DFT results

With GGA-PBEsol, we obtain for ReMnSr2O6 in Fm-3m, #225 (remark: doubtful) a mass density of 7.207 g/cm^3, a mean nearest-neighbor separation of 2.103 Å, a unit-cell parameter a of 7.787 Å and a mean Mn-site bond distance (CN = 6) of 1.938 Å. Calculations on W2SiGe in Pmmm, #47 with r²SCAN yield a mass density of 13.02 g/cm^3, a mean nearest-neighbor separation of 2.573 Å, a unit-cell parameter a of 3.252 Å, a b-axis length of 3.989 Å, a cell length c of 4.606 Å and a mean W-site bond distance (CN = 12) of 2.813 Å. Calculations on W2C in Pbcn with r²SCAN yield a mass density of 16.82 g/cm^3, a mean nearest-neighbor separation of 2.108 Å, a unit-cell parameter a of 4.722 Å, a b-axis length of 6.082 Å, a cell length c of 5.219 Å and a shortest interatomic distance involving W of 2.108 Å. Measurements on W2C (Pbcn) find a = 4.719, b = 6.017, c = 5.181 Å (single crystal, single-crystal X-ray diffraction, on the paper's own axes). Measurements on W2C (hexagonal close-packed, P63/mmc) find a density of 17.34 g/cm³ (X-ray density). With LDA, we obtain for Pd4GeSi3 in Pm a mass density of 8.289 g/cm^3, a mean nearest-neighbor separation of 2.420 Å, a unit-cell parameter a of 5.549 Å, a b-axis length of 3.470 Å, a cell length c of 6.061 Å and an interaxial angle β in the conventional cell of 90.01 deg. With GGA-PBEsol, we obtain for CdMg3F8 in P2/m, #10 a mass density of 3.885 g/cm^3, a mean nearest-neighbor separation of 2.006 Å, a unit-cell parameter a of 6.371 Å, a b-axis length of 6.721 Å, a cell length c of 7.443 Å and an interaxial angle β in the conventional cell of 115.2 deg. Calculations on AlTh2 in I4/mcm, #140 with r²SCAN yield a mass density of 9.635 g/cm^3, a mean nearest-neighbor separation of 3.099 Å, a unit-cell parameter a of 7.756 Å, a cell length c of 5.628 Å and a mean Al-site bond distance (CN = 10) of 3.156 Å. In experiments on it, the density is 9.67 g/cm³ (given as specific gravity) and a = 7.62, c = 5.86 Å (tetragonal, X-ray diffraction). Calculations on SnCuAuSb in P3m1, #156 with GGA-PBE yield a mass density of 9.526 g/cm^3, a mean nearest-neighbor separation of 2.730 Å, a unit-cell parameter a of 4.344 Å, a cell length c of 5.344 Å and a mean Sb-site bond distance (CN = 6) of 2.845 Å. With GGA-PBEsol, we obtain for tetragonal SiS2 in I-42d, #122 a mass density of 2.349 g/cm^3, a mean nearest-neighbor separation of 2.145 Å, a unit-cell parameter a of 5.499 Å, a cell length c of 8.621 Å and a mean Si-site bond distance (CN = 4) of 2.145 Å. As measured, it has a = 5.42, c = 8.718 Å (X-ray diffraction). As measured, SiS2 (Ibam) has a density of 2020 kg/m³, or 2.02 g/cm³ (298 K). With GGA-PBE, we obtain for Nb2LaKSe6 in P4/mmm, #123 a mass density of 5.288 g/cm^3, a mean nearest-neighbor separation of 2.734 Å, a unit-cell parameter a of 5.098 Å, a cell length c of 10.12 Å and a mean Nb-site bond distance (CN = 6) of 2.553 Å. Calculations on L1₂-ordered Pt3Ag (uniaxial strain ∥ [001]: -4.5%) with r²SCAN yield a mass density of 18.45 g/cm^3, a mean nearest-neighbor separation of 2.777 Å, a shortest Ag–neighbor distance in the first coordination shell of 2.777 Å, a longest center-to-vertex distance in the Ag coordination polyhedron of 2.868 Å and an average Poisson strain of 2.094 %. With GGA-PBE, we obtain for antiperovskite Ca3SnO in Pm-3m a mass density of 3.713 g/cm^3, a mean nearest-neighbor separation of 2.625 Å, a unit-cell parameter a of 4.849 Å and a mean Ca-site bond distance (CN = 2) of 2.424 Å. Measurements on Ca3SnO (Pm-3m) find a = 4.827 Å (single crystal, 295 K, single-crystal X-ray diffraction). Calculations on AlInN2 in C2, #5 with GGA-PBEsol yield a mass density of 5.737 g/cm^3, a mean nearest-neighbor separation of 1.952 Å, a unit-cell parameter a of 9.867 Å, a b-axis length of 6.069 Å, a cell length c of 5.831 Å and an interaxial angle β in the conventional cell of 122.4 deg. Calculations on ZnCdSeTe in P3m1, #156 with GGA-PBE yield a mass density of 5.378 g/cm^3, a mean nearest-neighbor separation of 2.586 Å, a unit-cell parameter a of 4.372 Å, a cell length c of 7.169 Å and a mean Zn-site bond distance (CN = 4) of 2.632 Å. With GGA-PBEsol, we obtain for AlMg in P4/mmm, #123 a mass density of 2.254 g/cm^3 and a mean nearest-neighbor separation of 2.975 Å. With GGA-PBEsol, we obtain for TiCo in Pm-3m (-3% biaxial strain in the (001) plane) (remark: not the ground state) a mass density of 7.141 g/cm^3, a mean nearest-neighbor separation of 2.530 Å, a shortest Ti–neighbor distance in the first coordination shell of 2.530 Å, a longest center-to-vertex distance in the Ti coordination polyhedron of 2.530 Å and a strain perpendicular to the (001) plane of 4.199 %. With r²SCAN, we obtain for FeHfSr2O6 in Fm-3m, #225 ((001) plane strained biaxially by +1.6%) a mass density of 6.715 g/cm^3, a mean nearest-neighbor separation of 2.110 Å, a shortest Fe–neighbor distance in the first coordination shell of 1.893 Å, a longest center-to-vertex distance in the Fe coordination polyhedron of 1.945 Å and a strain perpendicular to the (001) plane of 0.407 %. With GGA-PBEsol, we obtain for B4SbAs3 in P-43m a mass density of 5.514 g/cm^3, a mean nearest-neighbor separation of 2.107 Å, a unit-cell parameter a of 4.896 Å and a mean B-site bond distance (CN = 4) of 2.121 Å. Calculations on Ta3MnS6 in P63/mcm with LDA yield a mass density of 8.433 g/cm^3, a mean nearest-neighbor separation of 2.315 Å, a unit-cell parameter a of 5.611 Å, a cell length c of 11.41 Å and a mean Mn-site bond distance (CN = 6) of 2.260 Å. Calculations on TiCu2P2Cl2 in Fmm2, #42 with PBE+D3(BJ) yield a mass density of 3.668 g/cm^3, a mean nearest-neighbor separation of 2.218 Å, a unit-cell parameter a of 6.040 Å, a b-axis length of 8.117 Å, a cell length c of 11.37 Å and a mean Ti-site bond distance (CN = 4) of 2.309 Å. Calculations on BiAs3Se2Te4 in Imm2, #44 with r²SCAN yield a mass density of 6.697 g/cm^3, a mean nearest-neighbor separation of 2.873 Å, a unit-cell parameter a of 4.184 Å, a b-axis length of 6.057 Å, a cell length c of 21.56 Å and a mean As-site bond distance (CN = 6) of 2.984 Å. With GGA-PBEsol, we obtain for Ru3GdSi2 in P6/mmm, #191 a mass density of 9.036 g/cm^3, a mean nearest-neighbor separation of 2.535 Å, a unit-cell parameter a of 5.513 Å, a cell length c of 3.607 Å and a mean Gd-site bond distance (CN = 20) of 3.292 Å. Calculations on MgAl2O4 in I4/mmm with GGA-PBEsol yield a mass density of 3.414 g/cm^3, a mean nearest-neighbor separation of 1.760 Å, a unit-cell parameter a of 3.707 Å, a cell length c of 10.07 Å and a mean distance between the Al site and its first-shell neighbors of 1.690 Å. In the lab, MgAl2O4 (spinel, Fd-3m) shows a density of 3.6 g/cm³ (298 K). Calculations on Bi3Al2In in I-4m2, #119 with GGA-PBEsol yield a mass density of 6.498 g/cm^3, a mean nearest-neighbor separation of 2.781 Å, a unit-cell parameter a of 4.586 Å, a cell length c of 19.33 Å and a mean Bi-site bond distance (CN = 4) of 2.804 Å. Calculations on OsCa2H6 in Fm-3m, #225 with GGA-PBEsol yield a mass density of 5.011 g/cm^3, a mean nearest-neighbor separation of 1.901 Å, a unit-cell parameter a of 7.156 Å and a mean Ca-site bond distance (CN = 12) of 2.531 Å.